Simulation summary

K2O6TaV in P4/mmm, lattice parameters set to K2TaNbO6 values by HSE03 => theoretical band gap 0.67 eV
orthorhombic Cu2GeSe3 in Imm2, +1% equibiaxial strain in (001), other strain components zero by GGA-PBEsol => theoretical band gap 0.00 eV; vs observed: unstrained Cu2GeSe3 (Imm2): band gap = 0.8 eV
zinc-blende InAs in F-43m, -1% biaxial strain in the (001) plane by PBE+D3 => theoretical band gap 0.00 eV; vs observed: unstrained InAs (F-43m): band gap = 0.35 eV (bulk)
S2Se2TaW in P3m1, [11-20] axis strained uniaxially by +0.75% by PBE+D3(BJ) => theoretical band gap 0.00 eV
GaInS2 in R3m by HSE06@PBE => theoretical band gap 1.72 eV
AlGaNP in P3m1, (0001) in-plane biaxial strain of -2% by GGA-PBEsol => theoretical band gap 0.00 eV
cubic BaCl2 in Fm-3m by B3PW91 => theoretical band gap 7.31 eV
GaO8Si2V in I-4m2 by PBEsol0 => theoretical band gap 3.29 eV
SbTe3Tl3 in R3m by GW (G₀W₀@PBE) => theoretical band gap 0.54 eV
LuAlO3 in I4/mcm by HSE06@PBE => theoretical band gap 5.89 eV
Hf2S3Se3Ti in P3m1, (0001) in-plane biaxial strain of -2.4% by r2SCAN0 (remark: doubtful: the step to a band edge, which was taken from another method's bands, may not hold here) => theoretical band gap 1.23 eV
MgO5Zn4 in C2/m, -1.5% equibiaxial strain in (001), other strain components zero by r2SCAN0 => theoretical band gap 4.59 eV; vs observed: Mg0.2Zn0.8O (wurtzite, P63mc): band gap = 3.58 eV (film, 300 K, UV-Vis transmittance and reflectance)
Nb2SSe7W2 in Pm, (001) in-plane biaxial strain of +2% by r2SCAN+rVV10 => theoretical band gap 0.00 eV
Al2O6SrZr in Imm2, under an applied pressure of 6 GPa by PBE0@PBE => theoretical band gap 6.18 eV
MgO2Zn in R-3m by HSE06@PBE => theoretical band gap 4.17 eV; vs observed: MgO2Zn (alloy, P63mc): band gap = 4.5 eV (film)
Mo2S3Se in P3m1 by GW (G₀W₀@LDA) (remark: doubtful) => theoretical band gap 1.05 eV; vs observed: Mo2S3Se (alloy, P63/mmc): optical gap = 1.79 eV (1 layer, photoluminescence)
Ba2O6SnZr in P4/mmm by GW (G₀W₀@PBE) => theoretical band gap 5.08 eV; vs observed: BaZr0.5Sn0.5O3 (alloy, Pm-3m): band gap = 4.2 eV (UV-vis diffuse reflectance at room temperature)
Ba2BiO6Sc in Pmm2, lattice parameters set to Ba2ScTaO6 values by GGA-PBE => theoretical band gap 0.00 eV
Ca2Cr2O5 in Pbam by HSE (remark: not the ground state) => theoretical band gap 1.77 eV
alpha-Al2S3, +2% equibiaxial strain in (0001), other strain components zero by HSE06@PBE => theoretical band gap 4.16 eV; vs observed: unstrained Al2S3 (P61): band gap = 4.1 eV
GeN2OSi in Cc, +2% strain along [010], no Poisson relaxation by HSE06@PBE => theoretical band gap 5.30 eV
MgO3Zn2 in P-3m1 by HSEsol => theoretical band gap 3.40 eV; vs observed: MgO3Zn2 (alloy, P63mc): band gap = 3.99 eV (film, optical transmission)
BaCaSn2O6 in P4/mmm, -2.4% biaxial strain in the (001) plane by mBJ => theoretical band gap 3.96 eV
BGaP2 in P-4m2, lattice parameters set to AlBP2 values by HSEsol => theoretical band gap 0.97 eV